PBE gives Al2InGaO6 (R3) (-2% biaxial strain in the (0001) plane) a calculated electronic band gap of 3.1 eV.

LDA gives BaSr2Ti3O9 (P4/mmm) a calculated electronic band gap of 1.8 eV.

PBEsol predicts that Ga2Al2PSb3 (P-4m2) (in the unit cell of Ga2Al2AsSb3) has a calculated electronic band gap of 0.4 eV.

LDA gives MgGa2O4 (R3m) a calculated electronic band gap of 2.3 eV.

WC predicts that Ca2CdGe (Fmmm) has a calculated electronic band gap of 0.0 eV.

PBE+D3(BJ) predicts that Cd4Zn2S3Se3 (P3m1) has a calculated electronic band gap of 0.8 eV.

GLLB-SC predicts that ZrGeSi2O8 (P3) has a calculated electronic band gap of 8.4 eV.

PBEsol+D3(BJ) gives In3NAs2 (Imm2) a calculated electronic band gap of 0.0 eV.

r2SCANh gives CdHgTe2 (Cm) a calculated electronic band gap of 0.7 eV.

r²SCAN gives In2AlAsSb2 (P3m1) (biaxially strained by +3% in the (0001) plane) (remark: doubtful: the gap is so narrow that the bands may be crossed or inverted) a calculated electronic band gap of 0.1 eV.

r²SCAN predicts that Ga2AlPAs2 (C2) (+2.25% biaxial strain in the (001) plane) has a calculated electronic band gap of 1.5 eV.

PBEsol gives LuSi2NbO8 (I-4m2) (+3% biaxial strain parallel to (001), zero out-of-plane strain) a calculated electronic band gap of 2.6 eV.

LAK predicts that Sr2ZrVO6 (P4/mmm) (biaxially strained by +4.5% in the (001) plane) has a calculated electronic band gap of 0.0 eV.

PBE predicts that 2H-GaAgO2 (P63/mmc) has a calculated electronic band gap of 0.6 eV. Experimentally, GaAgO2 (α, delafossite, R-3m) has a band gap of 2.38 eV.

revTPSS predicts that BiFe2AlO6 (R3) has a calculated electronic band gap of 0.7 eV.

PBE+D3 gives Ga2AlN3 (P3m1) (at 6 GPa) a calculated electronic band gap of 2.4 eV. Experimentally, Ga2AlN3 (alloy, P63mc) has a band gap of 4.09 eV (film, photoluminescence peak).

HSE06@PBE gives M'-YTaO4 (P2/c) a calculated electronic band gap of 6.0 eV. Experimentally, it has a band gap of 5.1 eV (powder, absorption edge and luminescence excitation).

PBE0@PBE gives Cd2SnMgO4 (Pmm2) (biaxially strained by -1.6% in the (001) plane) a calculated electronic band gap of 2.1 eV.

WC predicts that Pb2Zr2P3Cl3 (P-6m2) (in the unit cell of Pb2Ti2P3Cl3) has a calculated electronic band gap of 0.0 eV.

HSE06@PBE predicts that Ca2InTaO6 (I4/m) (on the lattice of Sr2InTaO6) has a calculated electronic band gap of 5.4 eV.

HSEsol predicts that Ga2AlSbAs2 (P3m1) (-3% uniaxial strain along [11-20]) (remark: doubtful: the step to a band edge, which was taken from another method's bands, may not hold here) has a calculated electronic band gap of 0.0 eV.

revPBE gives Li2ScAlO4 (P-3m1) a calculated electronic band gap of 3.4 eV.

HSE06@PBE predicts that Mo2SeTe3 (P3m1) has a calculated electronic band gap of 1.1 eV.

PW91 gives A-La2O3 a calculated electronic band gap of 3.9 eV. As measured, it has a band gap of 6.0 eV (indirect, approximate).

PBE gives KSrI3 (P4/mbm) a calculated electronic band gap of 3.5 eV.

r²SCAN gives AuAg9InSn (P4mm) a calculated electronic band gap of 0.0 eV.

GW (G0W0 from PBE) predicts that half-Heusler TiNiSn has a calculated electronic band gap of 0.7 eV.

GW (G0W0 from PBE) predicts that sphalerite-type CdSe has a calculated electronic band gap of 1.4 eV. Experimentally, CdSe (F-43m) has a band gap of 1.7 eV (sphalerite, 300 K, direct).

GW (G0W0 from PBEsol) predicts that Mg3ZnO4 (Pm-3m) has a calculated electronic band gap of 4.5 eV.

PBE predicts that GeSiN2O (Cm) (biaxially strained by -1.2% in the (001) plane) has a calculated electronic band gap of 4.0 eV.

HSE06@PBE gives Nb2O5 (Cmmm) (uniaxial strain ε = -1.2% along [100]) a calculated electronic band gap of 3.4 eV. Experiment gives Nb2O5 (phase not stated) a band gap of 3.4 eV (n-type).

HSE06@PBE gives Ta2O5 (Pmm2) (at 20 GPa) a calculated electronic band gap of 4.1 eV. When Ta2O5 (phase not stated) at ambient pressure is measured, the band gap is 3.9 eV.